C-type CrP3O9 (Cc): calculated and measured properties

Volume
- calculated, r2SCAN+U: 11.94 Å³/atom
- measured: 11.86 Å³/atom (293 K, diffraction)